Computed values

formula  space group  measured  functional  modulus of elasticity in shear [GPa]  E-modulus [GPa]
OsPaSb  F4̄3m  -  r2SCAN  53  143
CdPd₆Rh₄Si₅  Pm  -  PBEsol  46  127
Ga₄BaTe₇  Pmn2₁  -  r2SCAN  10  26
KHg2  Imma  -  r2SCAN  6  16
delta′-NbN  P6₃/mmc  NbN (hexagonal epsilon, P63/mmc): shear modulus 201 GPa (ceramic, 300 K, ultrasonic measurements); NbN (ε, hexagonal, P63/mmc): Young's modulus 480 GPa  r2SCAN  212  525
Pd₂Co₃O₉  P1̄  -  r2SCAN  117  298
Al₃Zr₆BC₇  R3m  -  r2SCAN  151  364
Be2TeO5  C2/c  -  r2SCAN  89  215